Computed values

When Y2Mn3Ru (space group P6_3/mmc) is calculated with r2SCAN meta-GGA, the calculated density is 6.53 g/cm³, the cohesive energy is 4.23 eV atom⁻¹ and the density of states at the Fermi energy is 0.85 per eV per atom. We ran r2SCAN+U on Be2MnF6 (space group C2/c) (remark: the magnetic order is undecided) and found that its maximum local magnetic moment is 4.19 μB, its magnetization is 0.55 T and its energy change from FM to the most stable non-FM ordering is 0.0 meV per magnetic atom. We ran HSEsol on KMgTlSb2 (space group I-4m2) and found that its ΔE_f is -0.33 eV atom⁻¹. When Cr2ReO6 (space group P4_2/mnm) is calculated with r2SCAN+U, the degree of spin polarisation of a current flowing in the best direction is 0.0 %, the largest altermagnetic band splitting is 0.00 eV, the average AM spin splitting is 0.000 eV and the stabilization energy of the best altermagnetic state over the best non-altermagnetic state is -19.4 meV per magnetic atom. When FeGa4N5 (space group C2) is calculated with r2SCAN meta-GGA, the ΔE_f is -0.52 eV atom⁻¹. When Cs3MgCl5 (space group I4/mcm) is calculated with r2SCAN meta-GGA, the ΔE_f is -2.27 eV atom⁻¹. Experimentally, Ca (Fm-3m) has a volume of 43.63 Å³/atom (299 K, diffraction). When Ca (space group Im-3m) is calculated with DFT (PBE), the volume per atom is 42.1 Å^3/atom. When RbK2TbV2O8 (space group P-3m1) is calculated with r2SCAN+rVV10, the modulus of rigidity (G) is 31 GPa and the Young's modulus E is 77 GPa. We ran r2SCAN+rVV10 on La4Sn2BrCl3 (space group P3m1) and found that its calculated density is 5.18 g/cm³, its decomposition energy ΔE_d (compound minus competing phases) is 29 meV per atom and its cohesive energy is 4.81 eV atom⁻¹. We ran r2SCAN meta-GGA on RbTl4Cl5 (space group P2_1) and found that its magnetic moment is 0.00 μB per atom. We ran r2SCAN+rVV10 on IrSCl3 (space group P21) and found that its energy of exfoliation is 10.5 meV Å⁻². When U3B2C (space group P3m1) is calculated with r2SCAN meta-GGA, the maximum local magnetic moment is 1.28 μB, the magnetization is 0.00 T, the Fermi-level spin polarization magnitude is 0.0 % and the energy change from FM to the most stable non-FM ordering is -12 meV per magnetic atom. We ran r2SCAN meta-GGA on Mn4Sb3Te (space group P-6m2) (remark: the magnetic order is undecided) and found that its magnetic moment is 0.00 μB per atom. We ran r2SCAN meta-GGA on Ti3MoAs2 (space group P2_1/m) and found that its magnetic moment is 0.00 μB per atom. When AgBi2O2I3 (space group P2_1/m) is calculated with r2SCAN+rVV10, the magnetic moment is 0.00 μB per atom. When AgBaTeF (space group P4/nmm) is calculated with r2SCAN meta-GGA, the ΔE_f is -2.20 eV atom⁻¹. When AgCrOF5 (space group Cm) is calculated with r2SCAN meta-GGA, the calculated density is 4.44 g/cm³, the decomposition energy ΔE_d (compound minus competing phases) is 93 meV per atom and the cohesive energy is 3.66 eV atom⁻¹. When VO(PO4) (phase not stated) is measured, the formation enthalpy is -1658.5 kJ/mol (298 K). When VO(PO4) (vanadium oxyphosphate) (space group P4/nmm) is calculated with r2SCAN+rVV10, the ΔE_f is -2.47 eV atom⁻¹. When Li2Mn3V2F12 (space group P312) is calculated with DFT (PBE), the magnetic moment is 0.47 μB per atom. We ran r2SCAN meta-GGA on U2Os2C (space group Pmmm) and found that its calculated density is 17.10 g/cm³, its decomposition energy ΔE_d (compound minus competing phases) is 84 meV per atom, its cohesive energy is 7.10 eV atom⁻¹ and its density of states at the Fermi energy is 0.71 per eV per atom. When PmPtBi (space group F-43m) is calculated with r2SCAN meta-GGA (remark: 4f moments left out), the magnetic moment is 0.00 μB per atom. When CoTeO4 (space group Pnc2) is calculated with r2SCAN+rVV10, the magnetic moment is 0.00 μB per atom. When Mn3Si (trimanganese silicide) (space group Pm-3n) (no spin) is calculated with DFT (PBE), the incompressibility is 259 GPa. When Li3PO2F4 (space group P-42_1m) is calculated with HSE06 hybrid DFT, the magnetic moment is 0.00 μB per atom. When Cs3Co2Al4F21 (space group Cmcm) is calculated with r2SCAN+rVV10, the volume per atom is 13.9 Å^3/atom. When Zn2Fe3O6 (space group C2/m) (element: Fe) is calculated with PBEsol+U+V (U and V by linear response), the DFT+U+V bandgap E_g (PBEsol functional) is 2.34 eV. As measured, CaAl2O4 (P21/c) has a density of 2945 kg/m³ (X-ray). When CaAl2O4 (space group P21/m) is calculated with r2SCAN meta-GGA, the calculated density is 3.63 g/cm³, the decomposition energy ΔE_d (compound minus competing phases) is -12 meV per atom and the cohesive energy is 6.27 eV atom⁻¹. When NaAs2F7 (space group Pmmn) is calculated with r2SCAN+rVV10, the magnetic moment is 0.00 μB per atom. We ran r2SCAN meta-GGA on YCrO4 (space group I41/amd) and found that its maximum local magnetic moment is 0.80 μB, its magnetization is 0.15 T, its Fermi-level spin polarization magnitude is 100 % and its energy change from FM to the most stable non-FM ordering is 18 meV per magnetic atom. We ran r2SCAN meta-GGA on CsVTeO6 (space group Ima2) and found that its calculated density is 5.27 g/cm³, its decomposition energy ΔE_d (compound minus competing phases) is -43 meV per atom and its cohesive energy is 4.63 eV atom⁻¹. When La2MnCo3Si4 (space group C222) is calculated with r2SCAN meta-GGA, the calculated density is 6.22 g/cm³, the decomposition energy ΔE_d (compound minus competing phases) is 20 meV per atom, the cohesive energy is 5.02 eV atom⁻¹ and the density of states at the Fermi energy is 0.50 per eV per atom. We ran r2SCAN meta-GGA on SbOF (space group Pca21) and found that its magnetic moment is 0.00 μB per atom.